Simulation summary

We ran r2SCAN+rVV10 on the cesium lithium zirconium chloride CsLiZrCl6 (#163) and found that its average volume per atom is 31.5 Å3/atom. We ran r2SCAN+rVV10 on the manganese palladium telluride Mn3Pd2Te8 (#12) and found that its average volume per atom is 25.6 Å3/atom. When the calcium zinc vanadium fluoride CaZnVF6 (#163) is calculated with r2SCAN+U, the average volume per atom is 13.2 Å3/atom. When K2NpO2Cl4 (C2/m) is calculated with r2SCAN+U, the average volume per atom is 25.0 Å3/atom. When Na2Ni2TeO6 (#12) is calculated with r2SCAN+U, the average volume per atom is 11.7 Å3/atom. We ran r2SCAN+rVV10 on C4H6Cl4N2Te (#2) and found that its average volume per atom is 15.5 Å3/atom. In experiments on it, the volume is 16.34 Å³/atom (123 K, diffraction). When K2ThGeTe4 (#10) is calculated with r2SCAN+rVV10, the average volume per atom is 35.4 Å3/atom. We ran r2SCAN meta-GGA on Mg2B2O5 (#1) and found that its average volume per atom is 9.9 Å3/atom. As measured, Mg2B2O5 (P-1) has a volume of 9.57 Å³/atom (diffraction). We ran r2SCAN meta-GGA on Ga9As8N (P31m) and found that its average volume per atom is 21.2 Å3/atom. We ran r2SCAN meta-GGA on Y4SbPS2 (#10) and found that its average volume per atom is 23.8 Å3/atom. When Sr2ScGeSe5 (#36) is calculated with r2SCAN+rVV10, the average volume per atom is 26.1 Å3/atom. When the niobium vanadium sulfide Nb2VS4 (#12) is calculated with r2SCAN meta-GGA, the average volume per atom is 17.4 Å3/atom. We ran r2SCAN meta-GGA on Zr2Cr2Mn15 (Cm) and found that its average volume per atom is 15.4 Å3/atom. When the tungsten iridium phosphide WIrP (#62) is calculated with r2SCAN meta-GGA, the average volume per atom is 13.9 Å3/atom. When Pm3TmS6 (R-3) is calculated with r2SCAN+rVV10, the average volume per atom is 26.8 Å3/atom. We ran r2SCAN meta-GGA on the sodium copper palladium fluoride Na2CuPdF8 (#65) and found that its average volume per atom is 13.1 Å3/atom.